DFT results

With hybrid DFT (HSE06), we obtain for BaZnPH [P3m1] a calculated smallest direct gap of 2.469 eV and a hole conductivity effective mass (directional harmonic mean) of 1.406 mₑ.
With DFT (LDA), we obtain for In3AlSb2As2 [C2] (remark: doubtful: the gap is so narrow that the bands may be crossed or inverted) a calculated smallest direct gap of 0.092 eV.
Calculations on Be2SSe [P-4m2] (-1.6% strain applied along the [110] axis) with DFT (PBEsol) yield a calculated smallest direct gap of 2.499 eV.
Calculations on Cs2SrPb2Se4 [C2/m] (-0.5% (001) biaxial strain) with hybrid DFT (HSE06) yield a calculated smallest direct gap of 1.725 eV, an elastic strain energy of 0.230 meV atom⁻¹ and a direction-averaged in-plane stress σ_ip (positive for tension) of -0.200 GPa.
With hybrid DFT (HSE06), we obtain for CuBiO4 [I-4] a calculated smallest direct gap of 1.976 eV.
With hybrid DFT (HSE06), we obtain for hexagonal Be3N2 a calculated smallest direct gap of 6.186 eV. In experiments on Be3N2 (Ia-3), the band gap is 3.8 eV (film, ellipsometry).
Calculations on NaGeH3 [R3m] with QSGW yield a calculated smallest direct gap of 4.616 eV.
With vdW-DF2, we obtain for InAl3N4 [Amm2] (+1.5% (001) biaxial strain) a calculated smallest direct gap of 2.332 eV.